DFT results

crystal	space group	observed	functional	mean atomic volume [A^3/atom]
KNaLiVS4	I-4	-	SevenNet-l3i5 (machine-learned potential)	25.0
LiZnPO4	I-4	LiZnPO4 (Cc): volume 11.97 Å³/atom (diffraction)	optB88-vdW+U	11.6
Rb2Cd2H4ClF	I4/mmm	-	r2SCAN meta-GGA	17.8
Ta2Mo2CN	P-3m1	-	WC	12.9